Task: estimate the LMBJ result for tetragonal Cd4SSeTe2 (space group P-42m).
Answer: calculated smallest direct gap 1.649 eV

Q: What does LMBJ give for B2AsSb (space group R3m)?
A: The calculated smallest direct gap is 1.574 eV.

Q: What does DD-r2SCANH give for low cristobalite (silica) (-1% biaxial strain in the (110) plane)?
A: The calculated smallest direct gap is 10.52 eV.
When unstrained SiO2 (P42/mnm) is measured, the optical gap is 8.75 eV (single crystal, 290 K, optical absorption threshold).

Task: estimate the HSE06 result for tetragonal ordered AlAs0.25Sb0.75 (space group P-4m2).
Answer: calculated smallest direct gap 1.525 eV

Q: What does HSE06 give for trigonal AlIn5P4As2 (space group P3m1) (+0.8% biaxial strain in the (0001) plane)?
A: The calculated smallest direct gap is 1.228 eV, the energy relative to the unstrained cell is 1.491 meV/atom and the mean in-plane stress, positive in tension is 1.153 GPa.

Q: What does B1WC give for orthorhombic GaInCu2O4 (space group Pnnm)?
A: The calculated smallest direct gap is 1.994 eV.

Task: estimate the B3LYP result for monoclinic In2C3N6 (space group C2/m) (+3% uniaxial strain along [100], other dimensions held).
Answer: calculated smallest direct gap 3.024 eV

Task: estimate the HSE06 result for monoclinic InK2TlCl4 (space group P2/m).
Answer: calculated smallest direct gap 4.023 eV

Q: What does GW (G₀W₀@r2SCAN) give for KNaBa2Br6 (space group R3) (+1.5% biaxial strain in the (0001) plane)?
A: The calculated smallest direct gap is 7.019 eV.

Task: estimate the EV93 result for monoclinic Zn2Li2AsP (space group Cm) (+2.4% uniaxial strain along [100], other dimensions held).
Answer: calculated smallest direct gap 1.282 eV

Q: What does HISS give for AgCuCdSnSeS3 (space group P1) (-1.5% biaxial strain in the (010) plane)?
A: The calculated smallest direct gap is 1.699 eV, the energy relative to the unstrained cell is 2.627 meV/atom and the mean in-plane stress, positive in tension is -1.190 GPa.

Task: estimate the HSE06 result for magnesium metasilicate ilmenite.
Answer: calculated smallest direct gap 8.261 eV
As measured, MgSiO3 (enstatite, Pbca) has a band gap of 8.8 eV (300 K, normal-incidence specular reflectance).